DFT results

DFT (PBEsol) gives KIn2Cl3 (Immm) a V/N of 30.8 Å^3/atom.

PET-OMat-S (machine-learned potential) gives VZrCr₄C₄ (C2/m) a V/N of 10.5 Å^3/atom.

MACE-MPA-0 (machine-learned potential) gives PbTiBa₂O₆ (P4/mmm) a V/N of 14.8 Å^3/atom.

DFT (PBE) gives Co₆LiP₄ (P6̄m2) (-2% biaxial strain in the (11-20) plane) a V/N of 10.9 Å^3/atom.

SevenNet-l3i5 (machine-learned potential) gives Zn₂Hg₃CdTe₆ (P3m1) a V/N of 34.4 Å^3/atom.

DFT-LDA gives InCu₂Ag (F4̄3m) a V/N of 14.6 Å^3/atom.

MACE-MPA-0 (machine-learned potential) gives spinel Ti₂CuS₄ a V/N of 18.1 Å^3/atom. Experimentally, it has a volume of 17.89 Å³/atom (293 K, diffraction).

PET-OMat-S (machine-learned potential) predicts that Mg₇Cd (P6̄m2) has a V/N of 22.3 Å^3/atom.